First-principles data

Task: estimate the DFT (PBEsol) result for Fe1 Nb1 O4 (I-4m2) (remark: not the ground state; doubtful: it includes the strain energy of another functional's geometry).
Answer: formation enthalpy -2.05 eV atom⁻¹

Task: estimate the DFT (PBE) result for Sc2GaAl3N6 (Cm) (-1% biaxial strain in the (100) plane).
Answer: mean atomic volume 9.7 Å³ per atom

Task: estimate the LAK result for orthorhombic CsPbBr3.
Answer: mean atomic volume 38.7 Å³ per atom
Measurements on CsPbBr3 (Pnma) find a volume of 39.83 Å³/atom (diffraction).

Task: estimate the DFT (PBEsol) result for Cd2 Se1 Te1 (P3m1) (at 2 GPa).
Answer: calculated direct gap Eg,dir 0.326 eV

Q: What does rigid-ion Morse (force field) give for TiO2 (P3221)?
A: The mean atomic volume is 19.2 Å³ per atom.
In experiments on TiO2 (P42/mnm), the volume is 10.39 Å³/atom (diffraction).

Task: estimate the r2SCAN meta-GGA result for Mn1 O2 Rb2 (Pbcn).
Answer: calculated lowest unoccupied minus highest occupied band energy on the Brillouin-zone sampling grid (can exceed the band gap, 0 if smaller than 0.1 eV) 1.23 eV

Q: What does GLLB-SC give for Al1 Ga2 In1 O6 (R3)?
A: The calculated direct gap Eg,dir is 4.643 eV.

Q: What does PET-OMat-S (machine-learned potential) give for Fe2 Pd1 (Immm) (remark: doubtful: it relaxed to a cell whose proportions differ from the given one's by over 8%)?
A: The softest optical mode frequency at q = 0 (negative if unstable) is 153.8 cm^-1.

Q: What does rev-vdW-DF2 give for As1 Ge2 Sb1 Te5 (P3m1)?
A: The formation enthalpy is -0.08 eV atom⁻¹.

Task: estimate the MEAM (force field) result for Co4 Mn1 Ni3 (P-4m2) (+2% uniaxial strain along [001]).
Answer: mean atomic volume 11.2 Å³ per atom

Q: What does DFT (PBEsol) give for Co2Pt3Ni (C2/m) (-0.5% biaxial strain in the (001) plane)?
A: The DOS within ~0.2 eV of EF is 1.086 states/eV per atom, the spin polarization near the Fermi level is -63.54 %, the largest local spin magnetic moment μ_spin is 1.860 μ_B, the strain energy Es is 0.787 meV atom⁻¹ and the mean in-plane stress σ∥ (positive = tensile) is -1.946 GPa.

Task: estimate the DFT (PBEsol) result for Ti2SiGe3 (C222) (-1% biaxial strain in the (001) plane).
Answer: strain energy Es 2.858 meV atom⁻¹ and mean in-plane stress σ∥ (positive = tensile) -3.027 GPa